{"formula": "MgZn7S8", "sg": "P3m1", "case": "(0001)-plane biaxial strain: +2%", "xc": "DFT (PBE)", "V/N [Å³/atom]": 21.1}
{"formula": "Li3In", "sg": "Fm-3m", "case": "[110] axis strained uniaxially by +1.5%", "xc": "DFT (PBE)", "V/N [Å³/atom]": 18.5}
{"formula": "Zr4CoNi3Si4", "sg": "Pm", "xc": "DFT (PBE)", "V/N [Å³/atom]": 15.0}
{"formula": "Ga3AlSb4", "sg": "Amm2", "xc": "DFT (LDA)", "V/N [Å³/atom]": 28.0}
{"formula": "MgGa5", "sg": "P-6m2", "xc": "DFT (PBEsol)", "V/N [Å³/atom]": 18.2}
{"formula": "Cu2GaAlO4", "sg": "Pnnm", "case": "(001)-plane biaxial strain: -3%", "xc": "CHGNet 0.3.0 (machine-learned potential)", "V/N [Å³/atom]": 10.5}
{"formula": "Sc5AlN6", "sg": "C2/m", "case": "+0.75% uniaxial strain along [100]", "xc": "PET-OMAD-S+D3(BJ) (machine-learned potential)", "V/N [Å³/atom]": 10.5}
{"formula": "PdAu4Cu3Sn4", "sg": "C2/m", "case": "[001] axis strained uniaxially by -1.2%", "xc": "DFT (LDA)", "V/N [Å³/atom]": 17.4}
{"formula": "MgSn5O6", "sg": "P4mm", "case": "(001)-plane biaxial strain: +1.2%", "xc": "MACE-MPA-0+D3(BJ) (machine-learned potential)", "V/N [Å³/atom]": 18.0}
{"formula": "Ge2ZrTiO6", "sg": "Fm-3m", "xc": "DFT (PBE)", "V/N [Å³/atom]": 12.8}
{"formula": "Al2TaVO8", "sg": "Cm", "xc": "DFT (PBEsol)", "V/N [Å³/atom]": 11.2}
{"formula": "YScSi2O7", "sg": "C2", "case": "[100] axis strained uniaxially by +1%", "xc": "PET-MAD-S 1.6 (machine-learned potential)", "V/N [Å³/atom]": 12.2}
{"formula": "HfCo6Ge6", "sg": "P6/mmm", "case": "[1-100] axis strained uniaxially by -0.8%", "xc": "DFT (PBE)", "V/N [Å³/atom]": 13.2}
{"formula": "Sc2InN3", "sg": "C2/m", "xc": "DFT (PBEsol)", "V/N [Å³/atom]": 11.7}
{"formula": "WMoS6", "sg": "P4/mmm", "xc": "DFT (LDA)", "V/N [Å³/atom]": 24.6}
{"formula": "bct elemental tin", "sg": "I4/mmm", "xc": "PBE+D3(BJ)", "V/N [Å³/atom]": 26.5, "observed": "volume = 29.51 Å³/atom (diffraction)"}
{"formula": "CrNbN2", "sg": "P3m1", "xc": "MACE-MPA-0 (machine-learned potential)", "V/N [Å³/atom]": 11.4}
{"formula": "TiTa2NbRu4", "sg": "Cmmm", "case": "under an applied pressure of 8 GPa", "xc": "DFT (PBE)", "V/N [Å³/atom]": 15.2}
{"formula": "Pb2ZrTiO6", "sg": "P4mm", "xc": "DFT (PBE)", "V/N [Å³/atom]": 14.1}
{"formula": "WTi3O8", "sg": "Cmmm", "xc": "MACE-MPA-0 (machine-learned potential)", "V/N [Å³/atom]": 11.1}
{"formula": "HfNb3N4", "sg": "Pm-3m", "xc": "DFT (PBE)", "V/N [Å³/atom]": 11.0}
{"formula": "anatase hafnium dioxide", "xc": "rev-vdW-DF2", "V/N [Å³/atom]": 13.8, "observed": "HfO2 (P21/c): volume = 11.53 Å³/atom (diffraction)"}
{"formula": "Sc2ZnPb", "sg": "P4/mmm", "case": "[100] axis strained uniaxially by +4.5%", "xc": "PET-OMat-S (machine-learned potential)", "V/N [Å³/atom]": 21.7}
{"formula": "HfCrTiN3", "sg": "Imm2", "xc": "DFT (PBE)", "V/N [Å³/atom]": 10.2}